CsLi2SbBr6 [R-3]
functional: PBEsol
C13: 6.16 GPa
C33: 20.31 GPa
C44: 4.11 GPa
Hill-averaged Poisson ratio: 0.285
polycrystalline P-wave velocity: 2.438 km/s
transverse wave speed c_T in a polycrystalline solid: 1.336 km/s

Ca2Ge3O8 [C2/m]
functional: r²SCAN
static dielectric constant: 10.2

hexagonal perovskite Ba5O15Ta4, uniaxial strain ε = +0.8% along [1-100]
functional: r²SCAN50
V/N: 14.1 A^3/atom
measured: unstrained Ba5O15Ta4 (P-3m1): volume = 14.29 Å³/atom (298 K, diffraction)

Co4HfNbSi4 [Cmmm]
functional: r²SCAN
remark: without LO-TO splitting
highest optical phonon frequency at Γ: 547 cm⁻¹

HfNbSn2S4Se4 [P-1]
functional: HSE06+D3(BJ)
formation energy per atom: -0.86 eV per atom

CrB-type vanadium monoboride [Cmcm]
functional: WC
remark: without LO-TO splitting
highest optical phonon frequency at Γ: 794 cm⁻¹

Pb3SnTe4 [P4/mmm]
functional: r²SCAN+rVV10
calculated band gap: 0.57 eV

zinc-blende gallium(III) antimonide [F-43m]
functional: PET-OMAD-S (machine-learned potential)
Voigt–Reuss–Hill shear modulus: 26.07 GPa
polycrystalline Young's modulus (Hill): 66.22 GPa
C11: 70.71 GPa
C12: 36.60 GPa
C44: 34.65 GPa
Hill-averaged Poisson ratio: 0.270
measured: shear modulus = 34.2 GPa (isotropic average of measured elastic constants), Young's modulus = 85 GPa (polycrystal, 298 K), C11 = 88.4 GPa (at 298 K, from ultrasonic wave velocities), C12 = 40.3 GPa (cubic), C44 = 43.2 GPa (300 K), Poisson's ratio = 0.3 (sphalerite)

CaCdOSe [P63mc]
functional: MS1
electron effective mass m*: 0.22 m_e

LuO2 [C2/m]
functional: r²SCAN
static dielectric constant: 10.6

PdSr2 [I4/mmm]
functional: LAK
D(E) averaged from about 0.2 eV below to about 0.2 eV above E_F: 0.559 states/eV per atom
Fermi-surface average of v_F: 4.365 10⁵ m/s

GeGaAsSe [P3m1]
functional: rev-vdW-DF2
Voigt–Reuss–Hill shear modulus: 21.01 GPa
polycrystalline Young's modulus (Hill): 51.60 GPa
C11: 102.2 GPa
C12: 22.70 GPa
C13: 17.74 GPa

Hg5La2Si2Zn [Amm2]
functional: SevenNet-0 (machine-learned potential)
V/N: 23.9 A^3/atom

Y2SnS [R-3m]
functional: HSEsol
V/N: 24.0 A^3/atom

Cd2Zn2SeTe3 [Cm]
functional: r²SCAN
remark: without LO-TO splitting
highest optical phonon frequency at Γ: 181 cm⁻¹

wurtzite beryllium monosulfide, under 4 GPa
functional: r²SCAN
V/N: 13.9 A^3/atom

LuP2Ti2Zr [I4mm], under biaxial strain of -1.5% in the (001) plane
functional: r²SCAN
remark: without LO-TO splitting
highest optical phonon frequency at Γ: 372 cm⁻¹

corundum divanadium trioxide, (10-10)-plane biaxial strain: -3%, cell clamped out of plane
functional: MACE-MPA-0 (machine-learned potential)
strain energy E_s: 26.21 meV atom⁻¹
mean biaxial stress (tension positive): -14.31 GPa

infinite-layer CaCuO2
functional: r²SCAN
D(E) averaged from about 0.2 eV below to about 0.2 eV above E_F: 0.172 states/eV per atom
Fermi-surface average of v_F: 6.839 10⁵ m/s

SrRhO6I [P312]
functional: HSE06
cell parameter a: 5.183 angstrom
cell length c: 5.394 angstrom
density: 5.472 g cm⁻³
mean nearest-neighbor separation: 1.973 angstrom

MnO3Pt [R-3]
functional: PBEsol
remark: without LO-TO splitting
highest optical phonon frequency at Γ: 549 cm⁻¹

Au2Se3Si [Cmc21]
functional: r²SCAN+D3(BJ)
formation energy per atom: -0.21 eV per atom

PtCu3 [Pm-3m], +2.4% biaxial strain in the (001) plane
functional: LDA
D(E) averaged from about 0.2 eV below to about 0.2 eV above E_F: 0.455 states/eV per atom
Fermi-surface average of v_F: 5.801 10⁵ m/s

Cr2LuSi2 [I4/mmm]
functional: r²SCAN
D(E) averaged from about 0.2 eV below to about 0.2 eV above E_F: 0.403 states/eV per atom
largest local magnetic moment (spin contribution): 2.892 μB

AsGaNa [C2/m]
functional: PET-OMat-S (machine-learned potential)
remark: without LO-TO splitting
highest optical phonon frequency at Γ: 238 cm⁻¹

Al3Ga3InP4Sb3 [Cm]
functional: r²SCAN
electron effective mass m*: 0.36 m_e

CuInO3SSr2 [P4/nmm]
functional: PBEsol
electron effective mass m*: 0.22 m_e

HKRb2Te [P4/mmm], uniaxial strain ε = +1% along [100]
functional: r²SCAN+D3(BJ)-ATM
static dielectric constant: 10.6

AgGaGeS4 (silver gallium germanium sulfide) [I-4]
functional: AM05
V/N: 22.4 A^3/atom

AlRuTi [I4mm]
functional: LAK
remark: doubtful: it includes the strain energy of another functional's geometry
formation energy per atom: -0.69 eV per atom

SnVZr [P4/nmm]
functional: optPBE-vdW
D(E) averaged from about 0.4 eV below to about 0.4 eV above E_F: 0.634 states/eV per atom

AlAuMo [I4mm]
functional: r²SCAN-L
V/N: 15.9 A^3/atom